Calculated properties

| Compound | Symmetry | Theory | Remark | Result | experimental value |
|---|---|---|---|---|---|
| Hf2TiMnAl3 | P6mm | r2SCAN | doubtful | density of states within about 0.4 eV of the Fermi level 0.537 states/eV per atom; spin polarisation near the Fermi level 31.43 %; highest zone-centre vibration of the computed cell 475.6 cm⁻¹; largest spin moment on one atom 3.417 μB; energy of mixing from Hf2Ti2Al3 and Hf2Mn2Al3 in the P6/mmm structure -12.30 meV/atom | - |
| barium zinc bismuth phosphide Ba2Zn4BiP3 | C222, No. 21 | HSE06 | - | density of states within about 0.4 eV of the Fermi level 0.269 states/eV per atom | - |
| Cd-Nd compound Cd3Nd | Fm-3m, No. 225 | PBEsol+SOC | not the ground state | density of states within about 0.4 eV of the Fermi level 1.646 states/eV per atom; largest spin moment on one atom 3.101 μB; largest orbital moment on one atom, in size 2.465 μB | - |
| Ti-Nb-V-Zn compound Ti6Nb2VZn3 | Cmmm, No. 65 | r2SCAN+SOC | - | density of states within about 0.4 eV of the Fermi level 1.256 states/eV per atom | - |
| Co2B | I4/mcm | WC | - | density of states within about 0.4 eV of the Fermi level 1.044 states/eV per atom; spin polarisation near the Fermi level -49.44 %; largest spin moment on one atom 1.011 μB | ordered moment 0.81 μB (single crystal, for Co, magnetometry) |
| CaIn4BiSb | Cm | HSE06 | doubtful: it relaxed to a cell whose proportions differ from the given one's by over 8% | density of states within about 0.4 eV of the Fermi level 0.425 states/eV per atom; highest zone-centre vibration of the computed cell 179.9 cm⁻¹; energy of mixing from CaIn4Bi2 and CaIn4Sb2 in the C2/m structure 2.411 meV/atom | - |
| Cs4Mg2Pb2As3P | Fmm2, No. 42 | rev-vdW-DF2 | - | density of states within about 0.4 eV of the Fermi level 0.220 states/eV per atom | - |
| Y4HfZrN6 | C2/m | SCAN+rVV10 | - | density of states within about 0.4 eV of the Fermi level 0.184 states/eV per atom | - |